According to r²SCAN, a slab model of the (10-11) surface of ZrB2 (zirconium diboride) (about 13 Å thick) has a work function of 4.10 eV.
At the HSE06 level, the (010) surface of MnFe4Ni in Amm2 (8.5 Å film) (remark: doubtful: it includes the strain energy of another functional's geometry) shows a surface energy of 1.75 J/m2.
At the HSE06 level, NiSn2(010) surface in Pnma, orthorhombic (6.0 Å film) (remark: doubtful: it includes the strain energy of another functional's geometry) shows a surface energy of 0.73 J/m2.
At the PBEsol level, a Sb_Zr center (next to 6 Te) in a sheet of Zr2SeTe3 (1 in 12) shows a work function of 5.02 eV.
According to MACE-MPA-0 (machine-learned potential), Sr2IrNiO6(100) surface in I4/m, tetragonal (10.9 Å film) has a surface energy of 1.10 J/m2.
At the PBEsol level, CaNiCN in P4/nmm, tetragonal shows an elastic constant C33 of 320.8 GPa, an elastic constant C44 of 73.88 GPa, a Poisson's ratio (Hill average) of 0.278, a longitudinal speed of sound in a polycrystal of 7.465 km/s, a transverse speed of sound in a polycrystal of 4.142 km/s and an elastic Debye temperature of 621.8 K.
According to optB86b-vdW, a Nb_Hf center (site 1 of 2) in Hf4TaSe10 in P-1, triclinic (1 in 8) has a density of states within about 0.4 eV of the Fermi level of 0.336 states/eV per atom.
According to LDA, Re substituting for V in VCo3 in Pm-3m (1 in 8) has a density of states within about 0.4 eV of the Fermi level of 0.985 states/eV per atom.
According to LDA, the (101) surface of La2Sb in P4/nmm (4.1 Å film) has a density of states within about 0.2 eV of the Fermi level of 1.106 states/eV per atom.
At the PBEsol level, Mn2FeC6N6 in P-31m shows a lattice constant a of 5.859 Å and a lattice constant c of 6.460 Å.
According to B3PW91, Cs8S2TeSe in C2/m has a calculated band gap of 3.13 eV.
At the r²SCAN level, a neutral O vacancy (next to 1 Ta and 1 Ti) in K3TiTa2O9 in P-3m1 (30-atom cell) shows a mean outward shift of the defect site's first shell of neighbours of 0.299 Å and a largest shift of a host atom of 0.303 Å.
According to SOGGA, GaTaO4 (gallium tantalate) in C2/m, monoclinic has a calculated band gap of 3.67 eV. As measured, GaTaO4 (P2/c) has a band gap of 4.61 eV (powder, diffuse reflectance).
According to HSE06, Na (sodium) in Im-3m, cubic has a density of states within about 0.4 eV of the Fermi level of 0.441 states/eV per atom.
At the r²SCAN level, Sc4ZrRh5 in P4/mmm, tetragonal shows a calculated band gap of 0.00 eV.
According to HSEsol, Cs2NaFeH6 in P-3m1 has a net moment of 0.10 μB/atom.
At the r²SCAN+rVV10 level, Fe substituting for Cu in ZrCuGa in Pnma (1 in 8) shows a substitution energy of 0.71 eV.
According to OFR2, a neutral V_Ga center (site 1 of 2) in GaAl2As3 in Pm, monoclinic (24-atom cell, from the pure elements) (remark: doubtful: it includes the strain energy of another functional's geometry) has a defect formation energy of 3.68 eV.
According to PET-MAD-S 1.6 (machine-learned potential), In6BiSb2Se3 in C2/m, monoclinic has a volume of 27.0 Å³/atom.
At the HSE06 level, a Ti_Zr center (site 1 of 2) in Zr4C2TeSe in P-6m2, hexagonal (1 in 16) shows a density of states within about 0.4 eV of the Fermi level of 0.201 states/eV per atom.
According to vdW-DF-C09, Nb3IrPt2(110) surface in P4/mmm, tetragonal (6.0 Å film) (remark: doubtful: it includes the strain energy of another functional's geometry) has a surface energy of 3.11 J/m2.
According to SOGGA11, VCr2Co3Rh2 in C2/m, monoclinic has a calculated band gap of 0.00 eV.
At the r²SCAN level, Zr substituting for Al in rhombohedral BiAlO3 in R3c (1 in 8) shows a lattice constant a of 5.450 Å, a lattice constant c of 13.61 Å, a mean distance from the doped site to its 6 nearest neighbours of 2.066 Å and a change in volume per atom of 4.813 %.
According to r²SCAN, Ti3MoAlCo in Amm2, orthorhombic has a volume of 15.2 Å³/atom.
At the rev-vdW-DF2 level, a neutral V_Ir center (9-fold site) in ScTiIr in P31m, trigonal (27-atom cell, from the pure elements) (remark: doubtful: it includes the strain energy of another functional's geometry) shows a defect formation energy of 4.26 eV.
At the r²SCAN level, D022 TaPd3 in I4/mmm shows a lattice constant a of 3.901 Å and a lattice constant c of 8.014 Å. In experiments on TaPd3 (I4/mmm), a = 3.89 Å (TiAl3 type (DO22)).
At the r²SCAN level, TiMoSi4(100) surface in C2/m, monoclinic (13.5 Å film) shows a mean distance to the nearest neighbour of 2.498 Å, a distance between the film's outermost nuclei of 12.16 Å and a shortest distance between two atoms of 2.362 Å.
At the HISS+SOC level, Ba4P2O(110) surface in Cmce, orthorhombic (9.7 Å film) shows an ionization energy of 2.82 eV.
According to HSE12s, the (010) surface plane of TiSi (titanium monosilicide) in Cmcm, orthorhombic (9.3 Å film) has a density of states within about 0.2 eV of the Fermi level of 0.549 states/eV per atom.
According to PBEsol, Pb substituting for Sc (site 2 of 2) in Sc2InAlN4 in P4mm (1 in 8) (remark: doubtful) has a net spin moment of the cell of 0.355 μB and a largest spin moment on one atom of 0.066 μB.
At the r²SCAN+SOC level, RuPdGa2(110) surface in P4/mmm, tetragonal (4.3 Å film) (remark: doubtful) shows a density of states within about 0.2 eV of the Fermi level of 0.786 states/eV per atom.
According to HISS, the (11-20) surface of NaBC in P63/mmc (8.4 Å film) has an electron affinity of 1.21 eV.